First-principles data

[PBE0@PBE] ordered Sn0.5Ge0.5N (space group No. 46), (010) face, 7.8 Å slab: calculated direct band gap = 3.184 eV
[PET-OMAD-S (machine-learned potential)] ordered Sn0.125Si0.375Ge0.5 (space group No. 215): mean atomic volume = 22.9 Å^3/atom
[r2SCAN+rVV10+SOC] SnSiTe (space group No. 129): D(E) averaged from about 0.4 eV below to about 0.4 eV above EF = 0.381 states/eV per atom
[DFT (PBEsol)] GeSb2Se2Te2, P substituting for Te (3-fold site) in a sheet, 1 in 8 (remark: doubtful: the moment doesn't fit the electron count, so bands are partly filled on this k-mesh): total spin magnetic moment of the cell = 0.778 Bohr magnetons, max. atomic spin moment ms = 0.091 Bohr magnetons
[r2SCAN+D3(BJ)] In3Ga3Se2Te4 (space group Cm), sheet, 2 layers: energy of cleavage = 0.24 J m-2
[PBE+D3(BJ)] Al4SnGeSi2O14 (space group Cm): calculated VBM–CBM gap = 2.93 eV
[DFT (PBEsol)] WN (space group P63/mmc): D(E) averaged from about 0.4 eV below to about 0.4 eV above EF = 0.348 states/eV per atom
[DFT (LDA)] α-GeSe, two-dimensional (2D) nanosheet, N = 2 layers: E_vac − E_VBM = 4.84 eV [measured: GeSe (orthorhombic (GeS-type, Pnma)): ionisation energy = 5.47 eV (photoemission)]
[DFT (PBEsol)] Ta2TiVSe8 (space group No. 12): mean Ta–neighbor distance (6 nearest neighbors) = 2.550 Å
[DFT (PBE)] ordered Ge0.125Si0.875 (space group No. 215), P-for-Ge substitution, 1 of 8 replaced: length of lattice vector a = 5.497 Å, average distance from the dopant site to its 4 nearest neighbors = 2.366 Å, change in cell volume per atom = -0.628 %
[WC] ScAu2 (space group No. 139): D(E) averaged from about 0.2 eV below to about 0.2 eV above EF = 0.361 states/eV per atom, mean carrier speed at the Fermi energy = 5.778 10⁵ m/s
[DFT (PBEsol)] ThHg2, (11-20)-oriented slab, about 7 Å thick, with indium in place of the outermost mercury: work function = 4.00 eV
[optB86b-vdW] Ga2BiSe4 (space group No. 126), neutral Ga-site vacancy (site 1 of 2), 28-atom supercell, referenced to the pure elements (remark: doubtful: it includes the strain energy of another functional's geometry): E_f = 4.24 eV
[PBE+D3(BJ)] beta-InSe, neutral Se-site vacancy, In-rich limit, 32-atom supercell: E_f = 1.37 eV
[DFT (PBE)] ordered Sn0.5Si0.5C (space group No. 156), neutral Sn-site vacancy (site 3 of 3), 36-atom simulation cell: mean radial shift ⟨Δr⟩ of the defect's first neighbours (negative if inward) = 0.019 Å, max. displacement of host atoms = 0.186 Å
[LDA (VWN)] TiMo (space group No. 65), (100) face, 11.1 Å slab: calculated VBM–CBM gap = 0.00 eV